| Formula | Space group | Functional | Volume [Å³ per atom] | experiment |
|---|---|---|---|---|
| Hg2GeSe4 | I-42m | GGA-PBE | 32 | Hg2GeSe4 (I-4): volume 25.87 Å³/atom (150 K, diffraction) |
| Co2Mn2N | P4/mmm | r²SCAN | 11 | - |
| Sn2Rb3HO3 | P-3m1 | vdW-DF3-opt2 | 26 | - |
| NbScRa2O6 | Cmm2 | r²SCAN | 15 | - |
| VLiF3 | R-3m | r²SCAN | 9 | - |
| Ta2CuS4 | P3m1 | r²SCAN+rVV10 | 18 | - |
| BaI2 | Fm-3m | GGA-PBE | 48 | BaI2 (Pnma): volume 42.18 Å³/atom (diffraction) |
| Heusler InCu2Lu | - | r²SCAN | 17 | volume 17.24 Å³/atom (diffraction) |
| ReSeI | I-4m2 | optB86b-vdW | 24 | - |
| Ti2O | R3 | r²SCAN | 12 | - |
| AuRe3Rb3As3 | P63/m | r²SCAN+rVV10 | 28 | - |
| Ca5Sr4 | P-3m1 | r²SCAN+rVV10 | 48 | - |
| antifluorite K2S | - | r²SCAN | 34 | volume 33.65 Å³/atom (diffraction) |
| LiNaCs2F4 | Amm2 | r²SCAN0 | 19 | - |
| AuKF4 | I4/mcm | GGA-PBE | 19 | volume 17.01 Å³/atom (diffraction) |
| SbBrCl2 | P21/m | r²SCAN+rVV10 | 31 | - |